Calculated properties

When Cu$_2$Sc (I4/mmm) is calculated with r2SCAN, the crystallographic density D$_x$ is 6.42 g/cc, the energy relative to competing phases is -6 meV/atom, the cohesive energy per atom is 4.18 eV per atom and the density of states at the Fermi level is 0.36 per eV per atom.
We ran r2SCAN on the (11-20) surface of Ta5Mo4Fe (R-3m) (slab: large) and found that its DFT-r2SCAN adsorption energy of atomic hydrogen is -1.06 eV, its DFT-r2SCAN adsorption energy of atomic nitrogen is -2.30 eV and its r2SCAN-calculated ΔΔE_ads(H − N) is 1.24 eV.
When Ni$_2$LuSi$_3$ (I4/mmm) is calculated with r2SCAN, the cell volume per atom is 14.5 Å3/atom.
When GaMg$_{16}$Ba$_2$ (C2/m) is calculated with r2SCAN, the G is 25 GPa and the elastic modulus (E) is 61 GPa.
When Al$_3$Ta$_5$B (P6$_3$/mcm) is calculated with r2SCAN, the particle elongation (Gibbs–Wulff construction) is 1.14, the flatness of the crystal's equilibrium form is 1, the Wulff area fraction of the main facet family is 47 %, the average surface energy γ$_{avg}$ of the Wulff particle is 2.565 J m-2, the energy of formation of a 5 nm nanocrystal is -0.133 eV per atom and the sphericity of the equilibrium crystal shape is 0.95.
When Ga$_8$Ti$_{12}$N$_3$ (R32) is calculated with r2SCAN, the G is 93 GPa and the elastic modulus (E) is 231 GPa.
We ran HSEsol on In$_{15}$CuTe$_8$S$_{16}$ (Cm) and found that its largest site-resolved magnetic moment is 0.41 μ_B and its saturation magnetic polarisation J$_s$ is 0.02 T.
When BiLuO$_3$ (R3c) is calculated with the study of doping limits (r2SCAN, against HSE06's band edges), the p-type Fermi-level pinning energy above the valence-band maximum is 1.29 eV.
When ZnSe (F-43m) is measured, the surface energy is 0.6 J/m² ((110) face, fracture energy, fracture experiments). We ran r2SCAN+rVV10 on zinc-blende ZnSe (100) and found that its surface energy σ is 0.73 J m-2.
We ran HSE06, as a correction to r2SCAN+rVV10 on Zn$_2$CdO$_3$ (010) (Cc) and found that its HSE06-calculated ionization energy (IE) is 6.56 eV and its electron affinity χ of the lowest-energy surface calculated with HSE06 is 4.83 eV.
When MnBa$_2$Si$_2$O$_7$ (P$\bar{4}$2$_1$m) is calculated with HSE06 (on a learned potential's structures, which DFT didn't relax again where its forces were small, with any size correction from that potential's own relaxations, and in HSE06's lattice) (remark: here with no correction for the supercell's size), the HSE06 diffusion barrier for interstitial copper along the most favourable path is 0.554 eV.
We ran r2SCAN on ThRhSi3 (I4mm) and found that its formation energy is -0.83 eV per atom.
When Tc$_3$MoLu$_2$ (P6$_3$/mmc) is calculated with r2SCAN, the crystallographic density D$_x$ is 11.39 g/cc, the energy relative to competing phases is -4 meV/atom, the cohesive energy per atom is 5.73 eV per atom and the density of states at the Fermi level is 0.70 per eV per atom.
When ZnCd4Te5 (alloy, F-43m) is measured, the band gap is 1.57 eV (300 K, optical transmission cut-on). When ZnCd$_4$Te$_5$ (R3m) is calculated with HSE06, the theoretical E$_g$ (direct) is 1.57 eV and the theoretical energy gap including spin-orbit interaction is 1.27 eV.
When the (011) surface of Li2ZnSnS4 (Pc) is calculated with r2SCAN, the surface energy σ is 0.38 J m-2.
We ran r2SCAN on a single ruthenium impurity atom in CrW$_8$ (I4/mmm) and found that its enthalpy of solution of Ru is 0.31 eV, its solution energy of Ru referenced to its chemical potential at saturation is 0.38 eV and its change in supercell volume due to one Ru atom is 2.0 Å^3.
When Sc$_4$Ba$_3$O$_9$ (R$\bar{3}$m) is calculated with r2SCAN+U ΔSCF, scaled to measurement, the predicted lowest Ce³⁺ 4f → 5d excitation energy is 2.80 eV.
We ran r2SCAN on AlY$_2$S (010) (Cmcm) and found that its surface energy σ is 0.77 J m-2.
We ran a search for hops corrected in HSE06 (with a learned potential, which alone relaxed some or all structures) on FeCu$_2$Na$_3$O$_6$ (C2/m) (ion: Na, by: vacancy, directions: 1) and found that its V_Na hopping barrier E$_{mig}$ for the easiest percolating pathway at the HSE06 level is 0.76 eV.
We ran HSE06 on GaTb$_3$S$_2$ (C2/m) and found that its crystallographic density D$_x$ is 7.40 g/cc and its energy relative to competing phases is 61 meV/atom.
When the (02-21) surface of Sc4AgZn3 (R-3m) is calculated with r2SCAN, the surface energy σ is 1.52 J m-2.
When Be$_{16}$Ge$_8$Si$_8$SbP$_{31}$ (P1) is calculated with r2SCANh, the cell volume per atom is 17.2 Å3/atom.
When BaAgSn3 (I4mm) is calculated with r2SCAN+rVV10, the crystallographic density D$_x$ is 7.01 g/cc, the energy relative to competing phases is -16 meV/atom, the cohesive energy per atom is 3.63 eV per atom and the density of states at the Fermi level is 0.23 per eV per atom.
We ran r2SCAN+U on Sr2Pb2CuFeO6 (Pmc21) and found that its G is 33 GPa and its elastic modulus (E) is 86 GPa.
We ran r2SCAN+rVV10 on ScSb3Te6 (R-3m) and found that its E$_{exf}$ is 18.7 meV/Å².
We ran DD-RSH-CAM with spin-orbit coupling on Cd$_3$MgTe$_4$ (Amm2) and found that its theoretical DD-RSH-CAM minimum direct gap minus fundamental gap is 0.00 eV.
We ran r2SCAN on CoPu$_3$ (Cmcm) and found that its formation energy is -0.03 eV per atom.
We ran r2SCAN on a neutral Zn vacancy defect in SnZnPt (F$\bar{4}$3m) (Zn-rich) and found that its formation energy E$_f$ is 1.21 eV.
When W$_{23}$CoN$_{48}$ (C2) is calculated with r2SCAN, the cell volume per atom is 20.4 Å3/atom.
When In$_2$MgS$_4$ (Fd$\bar{3}$m) is calculated with r2SCAN+rVV10, the formation energy is -1.06 eV per atom.
We ran r2SCAN on NdGaSb2 (I-42d) (remark: 4f moments left out) and found that its magnetization M is 0.00 μB per atom.
We ran r2SCAN on a neutral La vacancy in La2RhZn (P21/m) and found that its vacancy-induced Δμ$_{tot}$ is 0.00 μ_B.